Calculated properties

formula	symmetry	method	remark	net moment [μB/atom]	experiment
InPtSm	P-62m, #189	DFT (PBE)	4f moments left out	0.00	-
PaCl4F	P-1	r2SCAN+rVV10	-	0.00	-
r-boron monosulfide	-	r2SCAN+rVV10	-	0.00	-
BeLaH5	Imm2, #44	r2SCAN meta-GGA	-	0.00	-
ZrSiTe	P4/nmm	HSE06+D3	-	0.00	-
lead iodide	P63mc, #186	DFT (PBE)	-	0.00	-
zinc metavanadate	P-1, #2	r2SCAN meta-GGA	-	0.00	-
Mn5Ni4F18	P42/mnm, #136	r2SCAN+U	-	0.00	-
VMnMgTe3	Pmmn, #59	r2SCAN meta-GGA	-	0.00	-
AgBaGe5	I-4m2, #119	r2SCAN meta-GGA	-	0.00	-
MoNbTe3I	P3m1, #156	r2SCAN+rVV10	-	0.00	-
WCrCl6	Cm, #8	r2SCAN meta-GGA	-	0.50	-
NiPt2Zn	P4/mmm	r2SCAN meta-GGA	-	0.30	-
DyAgS2	R-3m	rev-vdW-DF2	4f moments left out	0.00	-
CoBeTe2O6	P21, #4	r2SCAN+U	-	0.00	-
MnLiKO3	C2/m, #12	r2SCAN+U	-	0.00	-
Pt4KGe	Cmcm, #63	r2SCAN meta-GGA	-	0.00	-
Li2NiOsO6	R3	r2SCAN+rVV10	-	0.00	-
ferrous chloride	P63/mmc, #194	r2SCAN+rVV10	-	0.00	FeCl2 (R-3m): saturation moment per atom 1.467 μB (single crystal, in a saturating field, 4.2 K, saturation magnetisation above the metamagnetic transition)
BiLuO4	P2/c, #13	DFT (PBE)	-	0.00	-
V6GeSe	Pm-3, #200	DFT (PBE)	-	0.00	-
V3Os5Si	P3m1	r2SCAN meta-GGA	-	0.00	-
Mn3S16	P-1, #2	DFT (PBE)	-	0.00	-
MoSrRa2O6	R-3, #148	HSE06 hybrid DFT	-	0.00	-
lutetium(III) selenide	Cmcm, #63	r2SCAN meta-GGA	-	0.00	-
Mg2PO4F	I41/amd, #141	r2SCAN+U	-	0.00	-
rubidium metaarsenite	Pbcm, #57	r2SCAN+rVV10	-	0.00	-
MoOF2	Cc, #9	r2SCAN+U	-	0.00	-
Ni2TaLiSb2	I-42d, #122	r2SCAN meta-GGA	-	0.00	-
AuNaSe2	P4/mbm, #127	HSEsol	-	0.00	-
In2PdMg3Ho3H	Amm2, #38	r2SCAN meta-GGA	4f moments left out	0.00	-
RbNaTiO3	Cmcm	r2SCAN+rVV10	-	0.00	-